{"formula": "hcp Al", "sg": "P63/mmc", "case": "-1% biaxial strain in the (0001) plane", "measured": "unstrained Al (Fm-3m): volume 16.41 Å³/atom (diffraction)", "xc": "DFT-PBE", "volume [Å³ per atom]": 16.4}
{"formula": "titanium molybdenum nitride (Ti4MoN5)", "sg": "No. 166", "xc": "DFT-PBE", "remark": "doubtful", "density of states within about 0.2 eV of the Fermi level [states/eV per atom]": 0.421}
{"formula": "ScCu2InO4", "sg": "P-3m1", "xc": "DFT-PBEsol", "remark": "without LO-TO splitting", "top optical phonon [cm⁻¹]": 731}
{"formula": "perovskite-type Mn4C", "sg": "No. 221", "case": "lattice fixed to that of Mn4N", "xc": "DFT-PBE", "remark": "doubtful", "bulk modulus [GPa]": 228}
{"formula": "Tl4V2O7 (thallium pyrovanadate)", "sg": "No. 164", "case": "uniaxial strain ε = +1% along [1-100]", "measured": "unstrained Tl4V2O7 (P-3m1): a = 5.939, c = 7.732 Å (293 K, diffraction); unstrained Tl4V2O7 (phase not stated): density 8.21 g/cm³ (292 K)", "xc": "DFT-PBE", "lattice constant a [Å]": 6.111, "lattice constant c [Å]": 7.911, "density [g/cm³]": 6.753, "mean distance to the nearest neighbour [Å]": 2.017, "shortest distance from V to its first shell of neighbours [Å]": 1.704, "longest distance from V to its first shell of neighbours [Å]": 1.814}
{"formula": "MnFeNi2 intermetallic", "sg": "No. 119", "case": "uniaxial strain ε = +0.75% along [100]", "xc": "PET-OMat-S (machine-learned potential)", "remark": "not the ground state", "energy relative to the unstrained cell [meV/atom]": 0.261, "uniaxial stress, positive in tension [GPa]": 1.057}
{"formula": "gallium telluride (Ga7Te10)", "sg": "No. 155", "case": "uniaxial [1-100] strain of +2.4%, laterally clamped", "xc": "DFT (r2SCAN)", "energy relative to the unstrained cell [meV/atom]": 1.832, "uniaxial stress, positive in tension [GPa]": 0.823}
{"formula": "molybdenum titanium sulfide (MoTiS4)", "sg": "No. 164", "case": "+3% (0001) biaxial strain, out-of-plane dimension fixed", "xc": "GFN1-xTB (tight binding)", "remark": "doubtful: it relaxed to a cell whose proportions differ from the given one's by over 8%", "density of states within about 0.4 eV of the Fermi level [states/eV per atom]": 0.500, "energy relative to the unstrained cell [meV/atom]": 17.53, "mean in-plane stress, positive in tension [GPa]": 4.898}
{"formula": "TlBiS2 (thallium bismuth disulfide)", "sg": "No. 166", "case": "+1.5% equibiaxial strain in (0001)", "measured": "unstrained TlBiS2 (R-3m): band gap 0.4 eV", "xc": "HSE06@PBE", "computed smallest direct gap [eV]": 0.840}
{"formula": "NiAs-type baria", "case": "+1% equibiaxial strain in (0001)", "measured": "unstrained BaO (halite, Fm-3m): density 6.09 g/cm³ (calculated from molar volume)", "xc": "DFT-PBE", "lattice constant a [Å]": 3.850, "lattice constant c [Å]": 6.617, "density [g/cm³]": 5.995, "mean distance to the nearest neighbour [Å]": 2.771, "shortest distance from Ba to its first shell of neighbours [Å]": 2.771, "longest distance from Ba to its first shell of neighbours [Å]": 2.771}
{"formula": "hafnium tungsten carbide (Hf4WC5)", "sg": "No. 166", "xc": "MACE-MPA-0 (machine-learned potential)", "bulk modulus [GPa]": 312}
{"formula": "WTe3O12", "sg": "Pmm2", "xc": "rVV10", "lowest optical phonon at the zone centre (negative if imaginary) [cm⁻¹]": -54.55}